Computed values

Q: What does DFT (r2SCAN) give for Sc8CO4N3 (R-3m)?
A: The real dielectric function ε_1(633 nm) is -1.3 and the ε_2 at 633 nm is 1.2.

Q: What does r2SCAN+rVV10 give for C24H12I4N2 (P-1)?
A: The C–H nearest-neighbor distance is 1.08 Å, the minimum C–C interatomic distance is 1.22 Å, the C–N nearest-neighbor distance is 1.32 Å and the C–I nearest-neighbor distance is 2.10 Å.

Task: estimate the DFT (r2SCAN) result for AlHf4P (P4/mcc).
Answer: intensity reflection coefficient at 450 nm 50 %, intensity reflection coefficient at 550 nm 52 %, intensity reflection coefficient at 633 nm 52 % and intensity reflection coefficient at 650 nm 53 %

Task: estimate the DFT (r2SCAN) result for AgIn5 (P4/mmm).
Answer: ρ 7.77 g/cm³

Q: What does r2SCAN+U give for NiGdB5O10 (P2_1/c)?
A: The DOS effective mass m_d* of the conduction band is 15 m0, the effective conduction band density of states (300 K) is 1.4e+21 per cm³, the energy separation to the next conduction band of the same spin is 0.00 eV, the energy of the opposite-spin conduction band minimum above the CBM is 0.71 eV, the hole eff. mass is 10 m0 and the valence band DOS mass is 8.3 m0.

Task: estimate the DFT (r2SCAN) result for Ga3Ir4MgLa2 (P-4m2).
Answer: bare intraband plasma frequency ħω_p 3.42 eV, smallest principal Drude plasma energy ħω_p 3.30 eV, lowest volume plasmon energy E_p 13.70 eV, solar absorptivity of the opaque material 44 %, daylight transmittance of a 10 nm film 20 % and energy width ΔE of the hyperbolic window 0.00 eV

Q: What does DFT (r2SCAN) give for Y2BaGeN4 (Cmcm)?
A: The DOS effective mass m_d* of the conduction band is 0.52 m0, the effective conduction band density of states (300 K) is 9.5e+18 per cm³, the CB1–CB2 separation is 0.15 eV, the hole eff. mass is 1.4 m0, the valence band DOS mass is 6.5 m0 and the N_v at room temperature is 4.1e+20 per cm³.

Q: What does DFT (r2SCAN) give for Zn3Ir2Sr2 (C2/m)?
A: The atomic volume is 21 A^3/atom.

Task: estimate the DFT (r2SCAN) result for NbAlBaO5 (C2/c).
Answer: average net Bader charge per Ba atom 1.61 e, average net Bader charge per Al atom 2.56 e, average net Bader charge per Nb atom 2.92 e and average net Bader charge per O atom -1.42 e

Q: What does hybrid DFT (HSE06) give for Ca2RbIO6 (Pnnm)?
A: The calculated minimum direct band gap is 4.69 eV, the calculated band gap in the presence of spin-orbit coupling is 4.70 eV and the calculated lowest direct bandgap including spin-orbit interaction is 4.70 eV.

Experiment gives HgEu (Pm-3m) a volume of 29.21 Å³/atom (diffraction).
Q: What does DFT (r2SCAN) give for HgEu (Pm-3m)?
A: The atomic volume is 29 A^3/atom.

Q: What does DFT (r2SCAN) give for Mg2PSe (R3m)?
A: The incompressibility is 68 GPa.

Q: What does DFT (r2SCAN) give for ZrHf2Sc (Imm2)?
A: The reflection dip wavelength λ_dip is 740 nm and the reflectance at the local minimum of the reflection spectrum is 52 %.

Q: What does DFT (r2SCAN) give for InPtHf (P-62c)?
A: The ρλ figure of merit along the worst transport axis is 92.3 ×10⁻¹⁶ Ω m².

Q: What does hybrid DFT (HSE06) give for Au5Pd6V (Immm)?
A: The calculated band gap E_g is 0.0 eV.

Q: What does DFT (r2SCAN) give for Sc5SbSe4 (Immm)?
A: The 400–700 nm absorption cross section per volume of a sphere in water in the small-particle limit is 20 μm²/μm³ and the 700–1350 nm absorption cross section per volume of a sphere in water in the small-particle limit is 20 μm²/μm³.

Task: estimate the DFT (r2SCAN) result for CrRu2Sb (Fm-3m).
Answer: 4d-projected electron count per Ru site in the occupied bands 7.6, DOS-weighted average of E − E_F over occupied Ru 4d states -2.98 eV, 3d-projected electron count per Cr site in the occupied bands 4.9, DOS-weighted average of E − E_F over occupied Cr 3d states -2.19 eV, 5s-projected electron count per Sb site in the occupied bands 1.4 and DOS-weighted average of E − E_F over occupied Sb 5s states -11.38 eV

Q: What does r2SCAN + spin-orbit coupling give for RbTlSe2H2 (I4/m)?
A: The hole-band spin splitting is 0.00 meV, the spin-splitting parameter α of the valence band is 0.00 eV Å, the conduction-band spin splitting is 0.00 meV and the linear spin-splitting coefficient of the conduction band is 0.00 eV Å.

Task: estimate the r2SCAN+rVV10 result for C4H4BaO6 (P2_12_12_1).
Answer: Ba-site V_zz -7.95 ×10²¹ V/m², Ba quadrupolar asymmetry parameter η_Q 0.34, Ba quadrupolar coupling constant C_Q (absolute value) 45.3 MHz and highest-frequency Ba NQR line 23.1 MHz

Q: What does r2SCAN+U give for GeMoO4 (I4_1md)?
A: The depth of the opposite-spin VBM below the overall VBM is 1.41 eV and the opposite-spin conduction band edge above the CBM is 1.29 eV.

Q: What does DFT (r2SCAN) give for orthorhombic InAgS2?
A: The average net Bader charge per Ag atom is 0.44 e, the average net Bader charge per In atom is 1.35 e and the average net Bader charge per S atom is -0.89 e.

Q: What does r2SCAN+rVV10 give for Ba6N2Te3 (R-3c)?
A: The m_h* (ab plane) is 3.3 m0 and the m_h* along c is 1.0 m0.

Q: What does DFT (r2SCAN) give for IrP3O9 (P-1)?
A: The shear modulus G is 29.7 GPa, the elastic modulus (E) is 64.3 GPa, the Poisson ratio is 0.08, the ρ is 3.93 g/cm³, the bulk modulus B is 22.6 GPa and the universal anisotropic index is 2.3.

Task: estimate the DFT (r2SCAN) result for RuCrV4 (Cmmm).
Answer: interband contribution to ε_2 at 3 eV 31 and interband contribution to ε_2 at 5 eV 11